DFT results

Cu2O6SiSn [Pmm2]; v2-sregTM (remark: not the ground state); net magnetic moment μ: 0.20 μB per atom
Au5SbZr [P4/mmm]; GGA-PBEsol; bulk elastic modulus: 121 GPa
Cu4Hg3La2Zn [C222]; r²SCAN; aggregate shear-wave velocity V_S: 1.400 km/s; θ_D from elastic constants: 172.8 K
BeZn3SeTe3 [Amm2]; r²SCAN; V/N: 25.5 Å3/atom
Au2SiTe3 [Cmc2_1]; r2SCAN+D3(BJ); E_form: 0.02 eV per atom
ZrNb3C2N2 [Pmmm]; PET-OMAD-S (machine-learned potential); E_form: -1.09 eV per atom
WAlSe3S [Amm2]; HSE; V/N: 21.7 Å3/atom
tetragonal BaO2 [I4/mmm]; MACE-MPA-0 (machine-learned potential); V/N: 17.4 Å3/atom; vs expt.: volume 16.52 Å³/atom (diffraction)
K2Li2ZrSe4 [C2/m]; HSE12 (remark: without LO-TO splitting); top zone-centre optical mode: 424 cm^-1
PbAl4Sb4S [R3m]; WC; V/N: 30.6 Å3/atom
V2TaNbN4 [P3m1]; SevenNet-l3i5 (machine-learned potential); wavenumber of the lowest-lying optical phonon at the Brillouin zone centre (negative if imaginary): 62.70 cm^-1
Ni4SiY [Cmmm]; r²SCAN; intrinsic resistivity at 300 K: 14.9 uOhm cm